At the HSE06+BSE level, face-centered cubic argon shows an electron–hole binding energy of the lowest direct excitonic state of 2.482 eV, a spectral position of the lowest-energy bright exciton of 7.708 eV and a refractive index n at 589 nm with electron-hole interaction of 1.393. In experiments on it, the exciton binding energy is 2.36 eV (fcc, Wannier series Rydberg, fitted for n >= 2) and the refractive index is 1.29 (solid, at 488 nm, 60 K).
According to PBEsol0, TiSrBaS4 in P21/m, monoclinic has a calculated E_gap of 3.8 eV.
According to PBEsol+DMFT, AlGa4Fe in I4/mcm, tetragonal (uniaxial ε_[110] = +3%, ε_⊥ = 0) has a largest persistent d-electron local moment in the paramagnet of 0.539 μB, a largest instantaneous d-shell magnetic moment of 1.748 μB and a quasiparticle mass enhancement factor m*/m_b of 1.436.
At the r2SCAN level, WPt7 in Fm-3m shows a softest optical mode frequency at q = 0 (negative if unstable) of 12.82 cm^-1.
At the HSE06 level, wolframite InTaO4 in P2/c shows a lattice constant a of 4.840 Å, a b of 5.803 Å, a unit-cell parameter c of 5.168 Å, a crystal density of 8.233 g/cc and a nearest-neighbor distance averaged over all atoms of 1.962 Å. Experiment gives it a = 4.829, b = 5.779, c = 5.159 Å (powder XRD, on the paper's own axes).
At the PBEsol level, AlAg4Sc5 in P4/mmm, tetragonal shows a bulk modulus K of 90 GPa.
According to r²SCAN+rVV10, VMo2TaSe8 in P3m1 (-0.75% uniaxial strain along [11-20]) has an electronic density of states near the Fermi level (within about 0.4 eV) of 0.198 states/eV per atom, an electron spin polarization in an energy window around E_F of -9.98 %, a maximum spin magnetic moment on a single atom of 1.134 μB, an E_strain of 0.583 meV atom⁻¹ and a uniaxial tensile stress (negative in compression) of -1.184 GPa.
At the r²SCAN+rVV10 level, Nb2Sn3SSe9 in P3m1 shows an E_form of -0.6 eV/atom.
According to r2SCAN, Ga3NiCo2 in P4/mmm, tetragonal (-1.5% equibiaxial strain in (001)) has an average volume per atom of 12 Å3/atom.
According to r2SCAN, GaNb4C2P in P-6m2, hexagonal has an E_form of -0.8 eV/atom.
According to r2SCAN, TiTa2SiC4 in P3m1, trigonal has a bulk modulus K of 202 GPa.
At the r2SCAN level, Al5IrTa2 in C2/m, monoclinic (uniaxial ε_[010] = +3.6%, ε_⊥ = 0) shows a nearest-neighbor distance averaged over all atoms of 2.760 Å, a minimum first-shell coordination distance d_min of Al of 2.760 Å and a longest Al–X distance (X = first-shell neighbor) of 2.907 Å.
According to LDA (VWN), CrMn2Co in Fm-3m (remark: doubtful) has a magnetic moment per atom of 1.2 μ_B/atom.
According to OFR2, zinc-blende Si0.5Ge0.5 in F-43m, cubic (+1% [001] uniaxial strain) has an average volume per atom of 21 Å3/atom.
At the r²SCAN+D3(BJ) level, anti-rutile dititanium nitride (-2.4% equibiaxial strain in (100)) (remark: doubtful: the average over energy may be far from the value at the Fermi level itself, and can even change the other way) shows an electronic density of states near the Fermi level (within about 0.2 eV) of 0.437 states/eV per atom.
At the r2SCAN level, molybdenum digermanide (MoGe2) in P6222, hexagonal shows an E_form of -0.1 eV/atom.
According to HSE06@PBE, tungstic oxide (WO3) in P-421m, tetragonal (+3% [110]/[001] shear strain) has a calculated E_g^dir of 2.807 eV. Experimentally, unstrained WO3 (P21/c) has a smallest direct gap of 3.5 eV (direct optical gap, photoelectrochemical).
At the SevenNet-0 (machine-learned potential) level, MoNb3Hf2N6 in Amm2, orthorhombic shows an average volume per atom of 11 Å3/atom.
At the PBEsol level, ordered Sn0.5Ge2.5Pb in Pmm2, orthorhombic (-1.5% [001] uniaxial strain) shows an electronic density of states near the Fermi level (within about 0.2 eV) of 0.140 states/eV per atom, an E_strain of 1.022 meV atom⁻¹ and a uniaxial tensile stress (negative in compression) of -0.650 GPa.
According to LMBJ, Mg2BeCd3Se6 in P3m1 has a calculated E_gap of 2.3 eV.
According to r2SCAN, ordered KTa0.5Nb0.5O3 in Cm, monoclinic (uniaxial ε_[001] = +2%, ε_⊥ = 0) has a nearest-neighbor distance averaged over all atoms of 2.085 Å and a minimum first-shell coordination distance d_min of O of 1.880 Å.
According to LDA, TaIr2Co in Amm2 has an electronic density of states near the Fermi level (within about 0.2 eV) of 0.602 states/eV per atom.
At the HSE06 level, Ru5Mo in Cmmm, orthorhombic shows an electronic density of states near the Fermi level (within about 0.2 eV) of 0.789 states/eV per atom.
According to HSE12, chalcopyrite cadmium germanium arsenide has a calculated E_gap of 0.8 eV. Measurements on it find a band gap of 0.57 eV.
At the PBEsol level, zinc-blende mercuric selenide shows an average volume per atom of 29 Å3/atom. As measured, it has a volume of 27.98 Å³/atom (diffraction).
According to PBEsol, Fe2WCSn in P4/mmm, tetragonal has an electronic density of states near the Fermi level (within about 0.2 eV) of 0.645 states/eV per atom, an electron spin polarization in an energy window around E_F of -40.27 %, a maximum spin magnetic moment on a single atom of 1.783 μB and an orbital moment of the most magnetic element of 0.072 μB.
According to rev-vdW-DF2, ScGe2SbTe5 in P3m1 (at 1 GPa) (remark: doubtful) has an electron effective mass of 0.31 m_0.
At the PBEsol+SOC level, ReCsF6 in R-3, rhombohedral shows a maximum spin magnetic moment on a single atom of 1.428 μB and a largest magnitude of the atomic orbital moment μ_L of 0.690 μB.
At the PBEsol+DMFT level, Al2AuCo2IrMn2 in Imma, orthorhombic shows a largest persistent d-electron local moment in the paramagnet of 3.601 μB and a largest instantaneous d-shell magnetic moment of 3.747 μB.
At the optB88-vdW level, Sc4BSb2 in I4/mmm, tetragonal shows an E_form of -0.8 eV/atom.
At the PBEsol+DMFT level, InIrMn2 in F-43m, cubic (at the lattice parameters of Mn2CoIn) shows a largest persistent d-electron local moment in the paramagnet of 3.217 μB and a largest instantaneous d-shell magnetic moment of 3.449 μB.
At the vdW-DF-cx level, Sc5PSe4 in I4/m (+1.6% uniaxial strain along [100]) shows an electronic density of states near the Fermi level (within about 0.2 eV) of 0.498 states/eV per atom.